Calculations on MnRhGe (P-62m) (-2% uniaxial strain along [1-100]) with PBEsol yield an average volume per atom of 14.3 A^3/atom. In experiments on unstrained MnRhGe (Ima2), the volume is 14.71 Å³/atom (diffraction).
Calculations on CdZn2S3 (I-4m2, tetragonal) ((001) biaxial strain, ε = -2%) with PET-OMat-S (machine-learned potential) yield an average volume per atom of 21.7 A^3/atom.
Calculations on Si3CGe2 (P3m1, trigonal) ((0001) biaxial strain, ε = -3%) with PBEsol yield an average volume per atom of 16.7 A^3/atom.
With MACE-MPA-0+D3(BJ) (machine-learned potential), we obtain for TiGeO4 (Pmn21) an average volume per atom of 10.0 A^3/atom.
With PET-MAD-S 1.6 (machine-learned potential), we obtain for MoSiC2 (R3m, rhombohedral) ((10-10) biaxial strain, ε = -1.2%) an average volume per atom of 11.3 A^3/atom.
With GFN1-xTB (tight binding), we obtain for Nb2MoReS8 (Pmm2, orthorhombic) (-1.6% uniaxial deformation along [100]) an average volume per atom of 16.0 A^3/atom.
With SevenNet-0 (machine-learned potential), we obtain for Mg2CdZn5O8 (R3m, rhombohedral) an average volume per atom of 12.9 A^3/atom.
Calculations on Zn5Ge3O8 (Cm, monoclinic) (at 1 GPa) with LDA yield an average volume per atom of 11.0 A^3/atom.
Calculations on In5AlP2Sb4 (P3m1, trigonal) with PET-OMAD-S (machine-learned potential) yield an average volume per atom of 30.3 A^3/atom.
Calculations on ZrSnSe4 (P3m1, trigonal) (at 1.5 GPa) with PBE+D3(BJ) yield an average volume per atom of 24.1 A^3/atom.
With PET-OMat-S (machine-learned potential), we obtain for HCdOCl (P6_3mc, hexagonal) (+1.2% uniaxial deformation along [11-20]) an average volume per atom of 16.1 A^3/atom. In the lab, unstrained HCdOCl (P63mc) shows a volume of 14.87 Å³/atom (diffraction).
With LDA, we obtain for InGa2Al2Sb5 (Cm) an average volume per atom of 29.5 A^3/atom.
Calculations on MgZr2As3Cl (P4/mmm, tetragonal) with PBEsol yield an average volume per atom of 21.6 A^3/atom.
Calculations on ZrNb3Mo2N6 (P3m1, trigonal) ((0001) biaxial strain, ε = +2.4%) with PET-OMAD-S (machine-learned potential) yield an average volume per atom of 10.9 A^3/atom.
With PBE, we obtain for Cu2PbNP (P4/mmm, tetragonal) (at 4 GPa) an average volume per atom of 15.6 A^3/atom.
With PBEsol, we obtain for diamond-cubic Ge (Fd-3m, cubic) (at 1.5 GPa) an average volume per atom of 22.7 A^3/atom. As measured, Ge (Fd-3m) at ambient pressure has a volume of 22.63 Å³/atom (298 K, diffraction).
Calculations on 2H-SiC with PET-MAD-S 1.6 (machine-learned potential) yield an average volume per atom of 10.4 A^3/atom. When it is measured, the volume is 10.34 Å³/atom (diffraction).
Calculations on zinc-blende InP (F-43m, cubic) ((110) biaxial strain, ε = -1.2%) with PET-MAD-S 1.6 (machine-learned potential) yield an average volume per atom of 25.3 A^3/atom. In the lab, unstrained InP (F-43m) shows a volume of 25.27 Å³/atom (diffraction).
With MACE-MPA-0 (machine-learned potential), we obtain for In2CO (Fd-3m, cubic) an average volume per atom of 14.0 A^3/atom.
With PBE+D3(BJ), we obtain for CdHgCl2Br2 (P2_1/m, monoclinic) an average volume per atom of 27.7 A^3/atom.
Calculations on TiFe2Pd (P4mm) with MACE-MPA-0 (machine-learned potential) yield an average volume per atom of 13.7 A^3/atom.
With PBE, we obtain for Ir3Pt (Pm-3m, cubic) an average volume per atom of 14.8 A^3/atom.
With BLYP, we obtain for ordered Sc0.8In0.2N (R-3m, rhombohedral) ((0001) biaxial strain, ε = -1.6%) an average volume per atom of 11.9 A^3/atom.
Calculations on LiCaPb2 (F-43m, cubic) with PET-MAD-S 1.6 (machine-learned potential) yield an average volume per atom of 27.8 A^3/atom.
Calculations on ordered SnSe0.5Te0.5 (R-3m, rhombohedral) with PET-MAD-S 1.6 (machine-learned potential) yield an average volume per atom of 29.9 A^3/atom.
Calculations on HfTaTiVSi8 (Cm, monoclinic) (-1% uniaxial deformation along [010]) with MACE-MPA-0 (machine-learned potential) yield an average volume per atom of 14.5 A^3/atom.
With LDA, we obtain for HfV5CN5 (P3m1) an average volume per atom of 9.0 A^3/atom.
With PBE, we obtain for AlIn2GaO6 (P-6m2, hexagonal) an average volume per atom of 11.6 A^3/atom.
With GFN1-xTB (tight binding), we obtain for SnGeSi4N8 (Pm, monoclinic) (-2.4% uniaxial deformation along [100]) an average volume per atom of 11.6 A^3/atom.
With PBE, we obtain for AuCuIn (Cmcm) (+1% biaxial strain in the (001) plane) an average volume per atom of 17.8 A^3/atom.
Calculations on ScLuO3 (P-3m1, trigonal) with PBE yield an average volume per atom of 12.0 A^3/atom.
With BLYP, we obtain for InAgO (Cmme, orthorhombic) (remark: doubtful: it relaxed to a cell whose proportions differ from the given one's by over 8%) an average volume per atom of 23.2 A^3/atom.